HfSn₂S₅Se, 2D form
functional: DFT (PBEsol)
ionization potential (IP): 6.1 eV

YScNb₂O₈ (P2)
functional: DFT (LDA)
computed largest gap near EF: 3.320 eV
computed highest occupied to lowest unoccupied eigenvalue gap: 3.320 eV

LiPd2AsO4 (P4/nmm)
functional: SevenNet-0 (machine-learned potential)
C11: 58.05 GPa
C12: 60.69 GPa
C13: 31.91 GPa
C33: 50.53 GPa
C44: 13.66 GPa
maximum phonon frequency at Γ (simulation cell): 523.8 cm⁻¹

LiInTi₂O₆ (R3), Sn at the In position, 1 in 4
functional: PET-OMat-S (machine-learned potential)
substitution energy E_sub: 0.4 eV

bcc elemental antimony
functional: DFT (PBE)
DOS within ~0.4 eV of EF: 0.665 states/eV per atom

CaF2-type nickel disilicide, (110) face, 5.7 Å film
functional: DFT (PBEsol)
vacuum work function: 5.1 eV
experimental value: NiSi2 (Fm-3m): work function 5.03 eV

C49-titanium disilicide, Ge at the Si position (next to 4 Si and 4 Ti), 12.5% Ge
functional: DFT (PBE)
DOS within ~0.4 eV of EF: 0.303 states/eV per atom

NbWSSe₃ (P3m1), Mo at the W position, 1 in 4
functional: vdW-DF-C09
remark: doubtful
DOS within ~0.4 eV of EF: 0.397 states/eV per atom

zirconium(IV) oxide (Pca2₁), (100) face, 7.9 Å film
functional: HSE06@PBE
ionization potential (IP): 8.5 eV

LaYAl2O6 (R32)
functional: DFT (LDA)
mean electronic dielectric constant ε∞: 4.489
orientationally averaged refractive index in the long-wavelength limit: 2.119
extraordinary minus ordinary refractive index: -0.035

HfZrNbN₃ (I4mm)
functional: DFT (r2SCAN)
DOS within ~0.4 eV of EF: 0.320 states/eV per atom

cubic perovskite SrNbO3 (Pm-3m)
functional: SevenNet-l3i5 (machine-learned potential)
volume per atom: 14 Å3/atom
experimental value: SrNbO3 (Pnma): volume 13.07 Å³/atom (diffraction)

6H-zinc monosulfide (P6₃mc)
functional: HSE06@PBE
computed band gap: 3.4 eV
experimental value: band gap 3.84 eV (6H)

ordered Hf₀.₅Zr₀.₅N (Pmmn), (100) face, 4.7 Å film
functional: PET-OMAD-S (machine-learned potential)
specific surface energy: 2.6 J/m^2

Ni (Fm-3m)
functional: PW91
remark: doubtful
total magnetic moment per atom: 0.6 μB per atom
experimental value: saturation moment per atom 0.606 μB (fcc, 0 K)

Ge₂Si (P1̄), Sn at the Ge position (site 3 of 4), 1 in 16
functional: HSE06@PBE
computed largest gap near EF: 0.741 eV
computed highest occupied to lowest unoccupied eigenvalue gap: 0.741 eV

cadmium monoxide (F4̄3m), (110) face, 3.6 Å film
functional: PBE+D3
specific surface energy: 1.0 J/m^2
experimental value: CdO (Fm-3m): mean surface energy 0.5 J/m² (rough surface enthalpy from heat of dissolution of powder, heat of solution calorimetry)

HfSn₂S₆ (C2/m), 2D form, 2 layers
functional: PBE+D3(BJ)
average nearest-neighbour interatomic distance: 2.561 Å
thickness between the outermost atoms: 8.808 Å
mean interlayer distance: 5.849 Å

InGaZnO4 (R3m), (11-20) surface, 6.6 Å film
functional: TPSS
computed band gap: 1.8 eV
experimental value: bulk InGaZnO4 (R-3m): band gap 3.27 eV (powder, optical gap)

ordered InP₀.₅As₀.₅ (I4̄2d), (110) face, 8.6 Å film
functional: DFT (PBE)
specific surface energy: 0.5 J/m^2

KCl (Immm), Se substituting for Cl, under -1% of biaxial strain in the (110) plane, 1 in 16
functional: PBE0
computed largest gap near EF: 3.267 eV
computed highest occupied to lowest unoccupied eigenvalue gap: 2.482 eV
net magnetic moment of the simulation cell (spin only): 1 Bohr magnetons
highest spin magnetic moment among all atomic sites: 0.518 Bohr magnetons
experimental value: undoped KCl (Fm-3m): band gap 8.1 eV (threshold of recombination-luminescence excitation)

MoW2N3 (R32), neutral N vacancy, 24-atom cell
functional: DFT (r2SCAN)
average displacement of first-nearest-neighbor atoms away from the defect site: -0.031 Å
greatest distance moved by any host atom: 0.055 Å

VCrMo2N4 (P-3m1), (11-20) surface, 4.2 Å film
functional: DFT (PBE)
remark: doubtful
specific surface energy: 2.3 J/m^2

ZrMoSe₄ (Cm)
functional: PBE+D3(BJ)
volume per atom: 21 Å3/atom